* ordered GeSe₀.₅S₀.₅ [No. 11]: r2SCAN+rVV10 calculated band gap E_g 1.21 eV [experimental value: GeSe0.5S0.5 (alloy, Pnma): band gap 1.28 eV (optical absorption)]
* fluoro-tremolite Ca₂F₂Mg₅O₂₂Si₈: HSE06 calculated band gap E_g 7.06 eV
* BiCoTi [No. 216]: HSE06 calculated band gap E_g 1.15 eV
* FeO₁₀P₂Ti₂ [No. 14]: r2SCAN+U calculated band gap E_g 1.99 eV